[DFT (PBEsol)] silicon(IV) sulfide (Pna2₁), under biaxial strain of +1.5% in the (001) plane, other dimensions fixed (remark: without LO-TO splitting): top zone-centre optical mode = 558 cm⁻¹ [experimental value: unstrained SiS2 (bulk chain structure of edge-sharing tetrahedra, Ibam): highest zone-centre phonon 630 cm⁻¹ (Raman)]